Simulation summary

zinc-blende MgS by HSEsol -> mean atomic volume 22.4 Å3/atom [lab value: MgS (Fm-3m): volume = 17.61 Å³/atom (diffraction)]
akimotoite (MgSiO3) (space group R-3) by PBE0 -> theoretical bandgap energy 8.94 eV [lab value: MgSiO3 (enstatite, Pbca): band gap = 8.8 eV (300 K, normal-incidence specular reflectance)]
α-CuN3 by HSE06 hybrid DFT -> theoretical direct gap E_g^dir 3.39 eV [lab value: band gap = 4.17 eV]
CsCl-type HfRu by HSE06 hybrid DFT -> enthalpy of formation -1.02 eV/atom [lab value: formation enthalpy = -183.6 kJ/mol (calorimetry)]
KTaO3 (space group Pm-3m), on the r2SCAN structure by G₀W₀@HSE06 -> theoretical direct gap E_g^dir 4.98 eV [lab value: smallest direct gap = 4.35 eV (single crystal, spectroscopic ellipsometry)]
KBH4 (space group P42/nmc) by B3LYP -> enthalpy of formation -0.48 eV/atom [lab value: KBH4 (Fm-3m): formation enthalpy = -227.4 kJ/mol (298 K)]
NaCrSi2O6 (space group C2/c) by HSE06 hybrid DFT -> elastic tensor component C33 303 GPa, elastic tensor component C44 76.0 GPa, elastic tensor component C66 102 GPa
Re3B (space group Cmcm) by r2SCAN+D3 -> enthalpy of formation -0.24 eV/atom
CuNb3O8 (space group P21/c) by MS2 -> lattice parameter a 7.519 angstrom, b-axis lattice constant 5.041 angstrom, c 15.292 angstrom, unit-cell angle β 107.38 ° [lab value: a = 7.536 Å (powder X-ray diffraction, on the paper's own axes)]
In(OH)3 (space group R-3) by r2SCAN meta-GGA -> enthalpy of formation -1.36 eV/atom [lab value: In(OH)3 (Im-3): formation enthalpy = -895 kJ/mol, or -1.33 eV/atom (298 K)]
NaGe3P3 (space group Pmc21), r²SCAN-relaxed geometry by r2SCANh -> theoretical bandgap energy 1.86 eV [lab value: optical gap = 2.06 eV (at an unstated temperature, by diffuse reflectance)]
CsCuS6 (space group P-1) by SCAN -> enthalpy of formation -0.41 eV/atom
AlH3 (space group R-3c) by vdW-DF3-opt2 -> enthalpy of formation -0.08 eV/atom [lab value: formation enthalpy = -11.4 kJ/mol, or -0.02954 eV/atom (powder, calorimetry)]
RhGa3 (space group P42/mnm) by DFT-LDA -> enthalpy of formation -0.43 eV/atom [lab value: formation enthalpy = -179.6 kJ/mol (powder, high-temperature direct synthesis calorimetry)]
AgIO3 (space group Pca21) by rVV10 -> enthalpy of formation -0.41 eV/atom [lab value: formation enthalpy = -42.02 kcal/mol, or -0.3644 eV/atom (298 K)]
RbSc(SeO3)2 (space group P63mc) by HSEsol -> mean atomic volume 16.4 Å3/atom [lab value: volume = 16.57 Å³/atom (298 K, diffraction)]
C15 NbCr2 by GGA-PBE -> incompressibility 229 GPa [lab value: bulk modulus = 229.4 GPa (experiment quoted from Chu et al. 1995)]
zinc-blende MnS by r2SCAN meta-GGA (remark: in its own antiferromagnetic order) -> magnetic moment per atom 0.00 μB/atom
LiV3O8 (space group P21/m) by PBE0 (remark: the highest of several in any direction) -> LO phonon frequency at Γ 1119 cm⁻¹
Ba3ThSe7 (space group Imm2) by B3LYP -> theoretical bandgap energy 2.25 eV
Cs2AgF4 (space group Cmce) by MS2 -> magnetic moment per atom 0.14 μB/atom [lab value: saturation moment per atom = 0.1143 μB (K2NiF4-type layered perovskite, powder, 5 K, field-magnetization scan)]
Ni3(BO3)2 kotoite by HSE06 hybrid DFT -> theoretical bandgap energy 4.89 eV
β-Ga2O3 (space group C2/m) by RPBE -> incompressibility 145 GPa [lab value: bulk modulus = 202 GPa (β)]
sodalite-type Ca4Al6WO16 (space group I-43m) by RPBE -> polycrystalline shear modulus G 34.8 GPa, isotropic modulus of elasticity E 90.6 GPa, isotropic Poisson ratio ν 0.303, elastic tensor component C11 103 GPa, elastic tensor component C12 63.5 GPa, elastic tensor component C13 63.5 GPa